β-magnesium arsenide; PBEsol+SOC; VRH shear modulus G: 25.94 GPa; Young's modulus (Voigt–Reuss–Hill average): 67.45 GPa; stiffness matrix element C11: 100.9 GPa; stiffness matrix element C12: 48.03 GPa; stiffness matrix element C13: 29.43 GPa
BaSrNb2O6 in P4/mmm; DFT (LDA); VRH shear modulus G: 104.1 GPa; Young's modulus (Voigt–Reuss–Hill average): 267.3 GPa; stiffness matrix element C11: 418.1 GPa; stiffness matrix element C12: 100.2 GPa; stiffness matrix element C13: 101.5 GPa; stiffness matrix element C33: 416.2 GPa
SnGe2Si3N8 in C2/m; PET-OMat-S (machine-learned potential); VRH shear modulus G: 184.7 GPa; Young's modulus (Voigt–Reuss–Hill average): 437.2 GPa
Ga3Al4P4As3 in R3m; GFN1-xTB (tight binding); VRH shear modulus G: 34.67 GPa; Young's modulus (Voigt–Reuss–Hill average): 88.54 GPa; stiffness matrix element C11: 120.7 GPa; stiffness matrix element C12: 43.55 GPa; stiffness matrix element C13: 35.02 GPa; stiffness matrix element C33: 126.7 GPa
CuAl2O4 (copper aluminate) in Fd-3m; MACE-MPA-0 (machine-learned potential); VRH shear modulus G: 69.50 GPa; Young's modulus (Voigt–Reuss–Hill average): 185.0 GPa; stiffness matrix element C11: 241.0 GPa; stiffness matrix element C12: 152.9 GPa; stiffness matrix element C44: 94.37 GPa; polycrystalline Poisson's ratio ν (Hill average): 0.331
Ta7W in Im-3m; EAM (force field); VRH shear modulus G: 74.23 GPa; Young's modulus (Voigt–Reuss–Hill average): 198.6 GPa; stiffness matrix element C11: 276.0 GPa; stiffness matrix element C12: 168.2 GPa; stiffness matrix element C44: 91.96 GPa
CoIrAgCu in P3m1; MACE-MPA-0 (machine-learned potential); VRH shear modulus G: 56.88 GPa; Young's modulus (Voigt–Reuss–Hill average): 151.6 GPa; stiffness matrix element C11: 287.3 GPa; stiffness matrix element C12: 142.3 GPa; stiffness matrix element C13: 78.74 GPa; stiffness matrix element C33: 217.5 GPa
Bi2SeTe2 in R3m; DFT (LDA); VRH shear modulus G: 26.71 GPa; Young's modulus (Voigt–Reuss–Hill average): 66.81 GPa; stiffness matrix element C11: 87.10 GPa; stiffness matrix element C12: 24.15 GPa; stiffness matrix element C13: 31.52 GPa
marcasite-type ruthenium diphosphide in Pnnm; r²SCAN+rVV10; VRH shear modulus G: 154.4 GPa; Young's modulus (Voigt–Reuss–Hill average): 370.3 GPa; polycrystalline Poisson's ratio ν (Hill average): 0.199; polycrystalline longitudinal sound velocity: 8.124 km s⁻¹; polycrystalline transverse sound velocity: 4.979 km s⁻¹
CaMnAsBr in Pmm2; PET-OMat-S (machine-learned potential) (remark: not the ground state); VRH shear modulus G: 16.68 GPa; Young's modulus (Voigt–Reuss–Hill average): 43.02 GPa; polycrystalline Poisson's ratio ν (Hill average): 0.289; polycrystalline longitudinal sound velocity: 3.701 km s⁻¹; polycrystalline transverse sound velocity: 2.015 km s⁻¹; Debye temperature from elastic wave velocities: 228.1 K
wurtzite gallium antimonide in P6_3mc; DFT-PBE; VRH shear modulus G: 28.39 GPa; Young's modulus (Voigt–Reuss–Hill average): 70.24 GPa; stiffness matrix element C11: 86.19 GPa; stiffness matrix element C12: 28.40 GPa; stiffness matrix element C13: 18.20 GPa; stiffness matrix element C33: 98.95 GPa; vs measured: GaSb (F-43m): shear modulus = 34.2 GPa (isotropic average of measured elastic constants); GaSb (cubic, F-43m): Young's modulus = 76 GPa (298 K)
BaSr2Ti3O9 in P-3m1; MACE-MPA-0 (machine-learned potential); VRH shear modulus G: 106.6 GPa; Young's modulus (Voigt–Reuss–Hill average): 265.5 GPa; stiffness matrix element C11: 321.6 GPa; stiffness matrix element C12: 103.8 GPa; stiffness matrix element C13: 97.33 GPa; stiffness matrix element C33: 324.1 GPa